DFT results

TiNbN2 (P4/mmm) was studied in PET-OMAD-S (machine-learned potential), where its volume equals 10.0 Å³/atom.
Within PBE, InAuSb2 (R3m) is found to have a volume of 33.9 Å³/atom.
Within PW91, ilmenite-type MgSnO3 (R-3) is found to have a volume of 11.7 Å³/atom.
CaHfCd6 (P4/mmm) was studied in PBEsol, where its volume equals 21.7 Å³/atom.
LaYCu2Sb4 (P4mm) (-1.2% [100] uniaxial strain) was studied in PBEsol, where its volume equals 22.9 Å³/atom.
Within PBEsol, h-BN-type MgO is found to have a volume of 11.1 Å³/atom. Measurements on MgO (Fm-3m) find a volume of 9.31 Å³/atom (296 K, diffraction).
Within r²SCAN, Sr2SnTiO6 (P4/mmm) (started as P4mm) is found to have a volume of 12.7 Å³/atom.
NaPbAs (P42/mmc) was studied in optB88-vdW, where its volume equals 32.8 Å³/atom.
Within PBE+U, Ba3Eu2Nb4O15 (P-3m1) is found to have a volume of 14.5 Å³/atom.
Within PET-MAD-S 1.6 (machine-learned potential), Ba4P2FCl (C2/m) (+1% (010) biaxial strain) is found to have a volume of 33.3 Å³/atom.
Within PET-OMat-S (machine-learned potential), Ba2TiSnO6 (P4/mmm) (-2.25% (001) biaxial strain) is found to have a volume of 13.5 Å³/atom.
TiSnS2Se2 (P3m1) was studied in PET-OMat-S+D3(BJ) (machine-learned potential), where its volume equals 22.2 Å³/atom.
Within PBE, MgZn2Te3 (P3m1) is found to have a volume of 31.2 Å³/atom.
GaAlO3 (R3c) (under 5 GPa) was studied in MACE-MPA-0 (machine-learned potential), where its volume equals 9.1 Å³/atom.
Ca2ScVO6 (I4/m) (+2% (001) biaxial strain) was studied in LDA, where its volume equals 11.2 Å³/atom.
Within WC, marcasite-type RuAs2 (+1.5% [010] uniaxial strain) is found to have a volume of 17.1 Å³/atom. Measurements on unstrained RuAs2 (Pnnm) find a volume of 16.61 Å³/atom (diffraction).
Ba8Sb2AsP (Amm2) was studied in MACE-MPA-0 (machine-learned potential), where its volume equals 40.5 Å³/atom.
AlB2-type CaSi2 (P6/mmm) was studied in PBEsol, where its volume equals 19.8 Å³/atom. In the lab, CaSi2 (P-3m1) shows a volume of 22.25 Å³/atom (diffraction).
Within PBE, Cs2AgTaS4 (Fddd) is found to have a volume of 34.4 Å³/atom. Experimentally, it has a volume of 32.40 Å³/atom (diffraction).
MnO (I-4m2) (-0.75% biaxial strain in the (001) plane) was studied in SevenNet-0 (machine-learned potential) (remark: doubtful: it relaxed to a cell whose proportions differ from the given one's by over 8%), where its volume equals 14.1 Å³/atom. In the lab, unstrained MnO (Fm-3m) shows a volume of 10.96 Å³/atom (diffraction).
Fe2SiP (Pmc21) (spins alternating (001) planes) was studied in PBE, where its volume equals 11.5 Å³/atom.
Within GFN1-xTB (tight binding), GeSi2 (C2/m) is found to have a volume of 22.8 Å³/atom.
AuInO3 (C2/c) (-2% (010) biaxial strain) was studied in PBE, where its volume equals 13.8 Å³/atom.
Within r²SCAN, MgSnGe2Sb4 (Cm) (-1.5% uniaxial strain along [010]) is found to have a volume of 26.3 Å³/atom.
Within PET-OMat-S (machine-learned potential), Al3NP2 (P3m1) is found to have a volume of 17.2 Å³/atom.
Within LDA, GeSi7 (P-43m) (-3.6% biaxial strain in the (001) plane) is found to have a volume of 19.2 Å³/atom.
Within rev-vdW-DF2, ZrSn3S4Se4 (P3m1) is found to have a volume of 24.5 Å³/atom.
Within PBEsol, Ni3CuIn2 (P-6m2) (under 12 GPa) is found to have a volume of 12.8 Å³/atom.
Within PET-MAD-S 1.6 (machine-learned potential), CsCl-type LaHg (Pm-3m) is found to have a volume of 29.7 Å³/atom. When it is measured, the volume is 28.25 Å³/atom (diffraction).
SbSBr (Pnma) (+2.25% (001) biaxial strain) was studied in PBE+D3(BJ), where its volume equals 26.7 Å³/atom. When unstrained SbSBr (Pnma) is measured, the volume is 26.75 Å³/atom (diffraction).
Within PBEsol, AlSb (P4/mmm) is found to have a volume of 22.1 Å³/atom. Experiment gives AlSb (F-43m) a volume of 28.86 Å³/atom (diffraction).
Within PBEsol, Cu6SnSi (Pmm2) is found to have a volume of 12.7 Å³/atom.